crystal; space group; system; theory; volume per atom [Å3/atom]; expt.
Sc2InHf2N5; R-3m, No. 166; pressurized to 6 GPa; DFT-r2SCAN; 13; -
CsZnCl3; R-3m, No. 166; -; SevenNet-0 (machine-learned potential); 28; -
Ti3W9Al4; C2, No. 5; -0.8% isotropic strain within the (001) plane; DFT-PBE; 16; -
m-Ni4B3; -; -; DFT-PBE; 9; volume = 8.52 Å³/atom (diffraction)
ZrTi2MoN4; R3m, No. 160; pressurized to 3 GPa; CHGNet 0.3.0 (machine-learned potential); 10; -
wurtzite CdSe; P63mc, No. 186; +0.5% [0001] uniaxial strain; Stillinger-Weber (force field); 28; unstrained CdSe (P63mc): volume = 28.05 Å³/atom (diffraction)
c-BAs; -; -; DFT-r2SCAN; 14; volume = 13.63 Å³/atom (diffraction)
Ge3Si3N8; Imm2; -2.25% biaxial strain in the (001) plane; PET-MAD-S 1.6 (machine-learned potential); 9; -
MgTe; F-43m, No. 216; -; DFT-r2SCAN; 34; MgTe (P63mc): volume = 33.00 Å³/atom (diffraction)
SnPb2CGe2; I-4m2, No. 119; -; PET-OMat-S (machine-learned potential); 27; -
MnIr3; Cmcm, No. 63; -; PET-OMat-S (machine-learned potential); 14; -
GeSb2S4; R-3m, No. 166; -; LAK; 25; -